When a neutral K monovacancy in Pd3K2Se4 (Fddd) (36-atom cell) is calculated with r²SCAN+D3(BJ)-ATM, the theoretical largest energy gap near the Fermi level is 0.919 eV and the theoretical HOMO-LUMO gap is 0.000 eV. We ran HSE06 on cubic CdCsCl3 and found that its theoretical largest energy gap near the Fermi level is 3.102 eV and its theoretical HOMO-LUMO gap is 3.102 eV. As measured, CdCsCl3 (P63/mmc) has an optical gap of 4.75 eV (optical absorption). We ran HSE06 on a neutral Tl monovacancy in TlLiNa2Cl6 (R3) (40-atom cell) and found that its theoretical largest energy gap near the Fermi level is 2.563 eV, its theoretical HOMO-LUMO gap is 2.563 eV, its total magnetization of the cell is 3 Bohr magnetons and its largest on-site spin moment is 0.440 Bohr magnetons. When Al4GaSc3N8 (Cm) is calculated with HSE06, the theoretical largest energy gap near the Fermi level is 4.381 eV and the theoretical HOMO-LUMO gap is 4.381 eV. When Sb at the Mo position in wolframite-type MoNiO4 (1 in 4) is calculated with HSE06 (remark: not the ground state), the theoretical largest energy gap near the Fermi level is 1.285 eV, the theoretical HOMO-LUMO gap is 0.770 eV, the total magnetization of the cell is 7 Bohr magnetons and the largest on-site spin moment is 1.709 Bohr magnetons. In the lab, undoped MoNiO4 (P2/c) shows a band gap of 1.7 eV (polycrystal, 295 K, optical reflectance edge). When V substituting for Nb in LiNbTe2 (P63/mmc) (1 in 8) is calculated with LDA, the theoretical largest energy gap near the Fermi level is 0.424 eV and the theoretical HOMO-LUMO gap is 0.424 eV. We ran HSE06 on a sheet of HfZrS2Se2 and found that its theoretical largest energy gap near the Fermi level is 1.556 eV and its theoretical HOMO-LUMO gap is 1.556 eV. We ran PBEsol on CdZnSe2 (C2) and found that its theoretical largest energy gap near the Fermi level is 0.747 eV and its theoretical HOMO-LUMO gap is 0.747 eV. Experiment gives CdZnSe2 (alloy, F-43m) a band gap of 2.1 eV (experimental value quoted from Adachi's 2009 compilation). When Sn at the Ga position (next to 1 In and 3 Se) in ordered In0.5Ga0.5Se (P-6m2) (1 in 12) is calculated with HSE06+D3(BJ) (remark: doubtful), the theoretical largest energy gap near the Fermi level is 0.454 eV and the total magnetization of the cell is 1 Bohr magnetons. When Ga at the W position in α-WO3 (P4/nmm) (1 in 8) is calculated with r2SCAN, the theoretical largest energy gap near the Fermi level is 1.467 eV and the theoretical HOMO-LUMO gap is 0.000 eV. Measurements on undoped WO3 (P21/c) find a band gap of 2.75 eV. When Cu at the Zn position (site 5 of 5) in Zn7MgSSe7 (Cm) (14.3% Cu) is calculated with HSE06, the theoretical largest energy gap near the Fermi level is 2.321 eV and the theoretical HOMO-LUMO gap is 0.000 eV. When the neutral O interstitial in Al3Ga4As7 (C2) (28-atom cell) is calculated with HSE06, the theoretical largest energy gap near the Fermi level is 1.753 eV and the theoretical HOMO-LUMO gap is 1.753 eV. We ran HSE06+D3(BJ) on a neutral S self-interstitial in Ga2In2SSe3 (P3m1) (48-atom cell) and found that its theoretical largest energy gap near the Fermi level is 1.588 eV and its theoretical HOMO-LUMO gap is 1.588 eV. When Si at the Zn position in LiNbO3-type TiZnO3 (1 in 8) is calculated with HSE06, the theoretical largest energy gap near the Fermi level is 3.552 eV, the theoretical HOMO-LUMO gap is 0.000 eV, the total magnetization of the cell is 2 Bohr magnetons and the largest on-site spin moment is 0.396 Bohr magnetons. As measured, undoped TiZnO3 (R-3) has a band gap of 3.1 eV. When GaAlAsSb (P1) is calculated with PBEsol, the theoretical largest energy gap near the Fermi level is 0.278 eV and the theoretical HOMO-LUMO gap is 0.278 eV. When Ba substituting for Cs in CsTe (Pbam) (25% Ba) is calculated with HSE06, the theoretical largest energy gap near the Fermi level is 0.811 eV, the theoretical HOMO-LUMO gap is 0.811 eV, the total magnetization of the cell is 1 Bohr magnetons and the largest on-site spin moment is 0.322 Bohr magnetons. When CrKO2 (P6_3/mmc) is calculated with vdW-DF-cx (remark: not the ground state), the theoretical largest energy gap near the Fermi level is 1.111 eV and the theoretical HOMO-LUMO gap is 1.111 eV. We ran PBEsol+D3 on Bi at the Se position (site 2 of 3) in Zn4Cd2S3Se3 (Pmm2) (1 in 6) and found that its theoretical largest energy gap near the Fermi level is 0.332 eV and its theoretical HOMO-LUMO gap is 0.000 eV. We ran GW (G0W0 from r²SCAN) on SnPb3Te4 (R-3m) and found that its theoretical largest energy gap near the Fermi level is 0.772 eV and its theoretical HOMO-LUMO gap is 0.772 eV. When a neutral Cd monovacancy in Fe2CdO4 (I4_1/amd) (28-atom cell) is calculated with HSE06, the theoretical largest energy gap near the Fermi level is 1.840 eV, the theoretical HOMO-LUMO gap is 0.000 eV, the total magnetization of the cell is 0.000 Bohr magnetons and the largest on-site spin moment is 4.114 Bohr magnetons. Experimentally, undoped Fe2CdO4 (Fd-3m) has a band gap of 2.3 eV. When ZrCs2Cl4Br2 (C2/m) is calculated with DD-r²SCANH, the theoretical largest energy gap near the Fermi level is 6.072 eV and the theoretical HOMO-LUMO gap is 6.072 eV. We ran HSE06 on a neutral S monovacancy in a sheet of Hf3S3Se2Te (36-atom cell) and found that its theoretical largest energy gap near the Fermi level is 1.298 eV and its largest on-site spin moment is 0.000 Bohr magnetons. We ran PBEsol on a neutral K monovacancy in KB2TaO6 (Pmn2_1) (40-atom cell) and found that its theoretical largest energy gap near the Fermi level is 3.729 eV and its theoretical HOMO-LUMO gap is 0.000 eV. When Cu substituting for Zn in CdZn2S2Te (Imm2) (10% Cu) is calculated with HSE06, the theoretical largest energy gap near the Fermi level is 1.294 eV and the theoretical HOMO-LUMO gap is 0.000 eV.